| formula | symmetry | case | functional | volume [Å³ per atom] | expt. |
|---|---|---|---|---|---|
| Mg6SSe5 | R3 | - | GGA-PBEsol | 25.5 | - |
| trigonal HfSSe | P3m1, trigonal | (0001) in-plane biaxial strain of -3.6% | rev-vdW-DF2 | 22.3 | - |
| cubic Mg3MnO4 | Pm-3m, cubic | (001) in-plane biaxial strain of +1% | PET-OMat-S (machine-learned potential) | 10.3 | - |
| monoclinic AlAs3Ga3Sb | Cm, monoclinic | [001] axis strained uniaxially by +1.6% | PET-OMat-S (machine-learned potential) | 25.5 | - |
| monoclinic Hg3S2Se | C2, monoclinic | (001) in-plane biaxial strain of -1% | PBE+D3(BJ) | 24.3 | - |
| tetragonal CaO6SrTi2 | I-42m, tetragonal | - | PET-OMat-S (machine-learned potential) | 11.9 | - |
| cubic H2Ti | - | - | r²SCAN | 7.1 | volume 7.25 Å³/atom (diffraction) |
| orthorhombic HfO6Pb2Sn | Pmm2, orthorhombic | - | GGA-PBEsol | 13.9 | - |
| rhombohedral Li7O6Ta | R3, rhombohedral | [0001] axis strained uniaxially by -1% | LDA | 8.8 | - |
| hcp Pb | P63/mmc, hexagonal | - | SevenNet-l3i5 (machine-learned potential) | 32.0 | volume 29.31 Å³/atom (diffraction) |
| orthorhombic Ge3O8Zr | Amm2, orthorhombic | - | GGA-PBE | 11.4 | - |
| trigonal N3TiZr2 | P-3m1, trigonal | - | MACE-MPA-0 (machine-learned potential) | 11.4 | - |
| FeB-type BTi | - | (001) in-plane biaxial strain of -0.5% | PET-OMat-S (machine-learned potential) | 10.6 | unstrained BTi (Pnma): volume 10.67 Å³/atom (diffraction) |
| ScGaO3 | R32 | +2% biaxial strain in the (0001) plane | GGA-PBE | 11.3 | - |
| orthorhombic F2HfI2 | Cmmm, orthorhombic | [100] axis strained uniaxially by -0.8% | SevenNet-l3i5+D3(BJ) (machine-learned potential) | 30.9 | - |
| orthorhombic HfSe6Te2W3 | Pmm2, orthorhombic | - | PBE+D3(BJ) | 21.8 | - |
| rhombohedral FeHf2NiO6 | R3, rhombohedral | - | SevenNet-0 (machine-learned potential) | 11.9 | - |
| orthorhombic C6Ta5Ti | Pmmm, orthorhombic | - | GGA-PBE | 11.1 | - |
| tetragonal CrReS6 | P4/m, tetragonal | - | GGA-PBEsol | 18.9 | - |
| cubic FeV | Pm-3m, cubic | - | LDA | 11.1 | volume 12.32 Å³/atom (diffraction) |
| CuPt-ordered As2GaIn | - | - | GGA-PBE | 27.0 | - |
| spinel Sn3N4 | Fd-3m | - | GGA-PBE | 14.1 | - |
| AlB3N4 | Imm2 | at 0.5 GPa | PBE+D3(BJ) | 9.7 | - |
| 6H-CSi | - | [11-20] axis strained uniaxially by +1% | GFN1-xTB (tight binding) | 11.4 | unstrained CSi (6-layer polytype, P63mc): volume 10.36 Å³/atom (diffraction) |